Calculated properties

## HgZn2Se3 in Cc
r2SCANh results
high-frequency dielectric constant: 7.20
lowest optical phonon frequency at Γ: 31 cm-1
frequency of the highest optical mode at the Γ point (LO–TO splitting included): 239 cm-1

## cubic lead zirconate in Pm-3m
PBE0 results
high-frequency dielectric constant: 5.68
lowest optical phonon frequency at Γ: -133 cm-1
frequency of the highest optical mode at the Γ point (LO–TO splitting included): 698 cm-1
measured: PbZrO3 (Pbam): electronic permittivity = 4.8

## alpha-gallium germanium telluride
r²SCAN results
high-frequency dielectric constant: 10.40

## MgMnTe2 in I-42d
PBEsol+U, on the structure from r2SCAN results
high-frequency dielectric constant: 6.12

## LuZnGaO4 in R3m
r2SCANh results
high-frequency dielectric constant: 3.73
lowest optical phonon frequency at Γ: 87 cm-1
frequency of the highest optical mode at the Γ point (LO–TO splitting included): 705 cm-1

## Ca4Nb2O9 in P-3c1
r²SCAN results
high-frequency dielectric constant: 3.80
lowest optical phonon frequency at Γ: 75 cm-1
frequency of the highest optical mode at the Γ point (LO–TO splitting included): 763 cm-1

## AlGeTe3 in P-31m
r²SCAN results
high-frequency dielectric constant: 10.32

## wurtzite zinc telluride
HSEsol results
high-frequency dielectric constant: 7.32
lowest optical phonon frequency at Γ: 42 cm-1
frequency of the highest optical mode at the Γ point (LO–TO splitting included): 211 cm-1
measured: ZnTe (cubic, F-43m): electronic permittivity = 7.3 (300 K)

## RbNa2CrO4 in P2_1/m
HSE06, on the structure from r2SCAN+U results
high-frequency dielectric constant: 2.70

## Mg(BrO3)2·H2O in P2_1/c
r2SCAN0 results
high-frequency dielectric constant: 2.38
lowest optical phonon frequency at Γ: 37 cm-1
frequency of the highest optical mode at the Γ point (LO–TO splitting included): 3766 cm-1

## Sr6Nb2O11 in P1
r2SCANh results
high-frequency dielectric constant: 3.61
lowest optical phonon frequency at Γ: 47 cm-1
frequency of the highest optical mode at the Γ point (LO–TO splitting included): 798 cm-1

## Zn2SiS4 in I-42m
B3LYP results
high-frequency dielectric constant: 4.81
lowest optical phonon frequency at Γ: 97 cm-1
frequency of the highest optical mode at the Γ point (LO–TO splitting included): 544 cm-1

## CsK(ClO4)2 in P21/m
r2SCANh results
high-frequency dielectric constant: 2.14
lowest optical phonon frequency at Γ: 15 cm-1
frequency of the highest optical mode at the Γ point (LO–TO splitting included): 1230 cm-1

## SrMnTeO6 in P312
HSE06, on the structure from r2SCAN results
high-frequency dielectric constant: 3.82

## Cu2BeGeS4 in I-42m
r2SCANh results
high-frequency dielectric constant: 6.79
lowest optical phonon frequency at Γ: 105 cm-1
frequency of the highest optical mode at the Γ point (LO–TO splitting included): 572 cm-1

## ordered Ba0.5Ca0.5ZrO3 in Imm2
r²SCAN results
high-frequency dielectric constant: 4.39
lowest optical phonon frequency at Γ: -69 cm-1
frequency of the highest optical mode at the Γ point (LO–TO splitting included): 787 cm-1

## AgC3N4H2 in Pna21
r²SCAN results
high-frequency dielectric constant: 3.40
lowest optical phonon frequency at Γ: 15 cm-1
frequency of the highest optical mode at the Γ point (LO–TO splitting included): 3230 cm-1
mean polar phonon frequency: 70 cm-1

## ordered Ga0.5Al0.5N in P3m1
r²SCAN results
high-frequency dielectric constant: 4.76
lowest optical phonon frequency at Γ: 191 cm-1
frequency of the highest optical mode at the Γ point (LO–TO splitting included): 836 cm-1
inverse effective dielectric constant (1/ε∞ − 1/ε_0): 0.0984
measured: Ga0.5Al0.5N (alloy, P63mc): electronic permittivity = 4.4 (film, in the basal plane, infrared ellipsometry)

## InSI (indium sulfide iodide) in P2_1/c
HSE results
high-frequency dielectric constant: 3.90
lowest optical phonon frequency at Γ: 22 cm-1
frequency of the highest optical mode at the Γ point (LO–TO splitting included): 338 cm-1

## TiO2-II in Pbcn
r2SCANh results
high-frequency dielectric constant: 6.18
lowest optical phonon frequency at Γ: 150 cm-1
frequency of the highest optical mode at the Γ point (LO–TO splitting included): 874 cm-1
measured: TiO2 (rutile, P42/mnm): electronic permittivity = 7 (single crystal, direction not clearly stated)

## CaAgVO4 in Pnma
r2SCAN+U results
high-frequency dielectric constant: 4.08
lowest optical phonon frequency: 24 cm-1
frequency of the highest optical mode at the Γ point (LO–TO splitting included): 914 cm-1
greatest of the three principal refractive indices: 2.12
largest principal value of Z*(V): 4.04 e

## Sm3GaS6 in Cmc2_1
r²SCAN results
high-frequency dielectric constant: 6.00
lowest optical phonon frequency at Γ: 68 cm-1
frequency of the highest optical mode at the Γ point (LO–TO splitting included): 374 cm-1
mean polar phonon frequency: 176 cm-1

## ferroelectric lithium tantalate in R3c
r2SCANh results
high-frequency dielectric constant: 4.40
lowest optical phonon frequency at Γ: 148 cm-1
frequency of the highest optical mode at the Γ point (LO–TO splitting included): 932 cm-1
measured: electronic permittivity = 4.527 (single crystal, along c, 300 K, polarized infrared reflectivity)

## Ag3PSe4 in Pmn21
r²SCAN results
high-frequency dielectric constant: 8.19
lowest optical phonon frequency at Γ: 17 cm-1
frequency of the highest optical mode at the Γ point (LO–TO splitting included): 423 cm-1
mean polar phonon frequency: 76 cm-1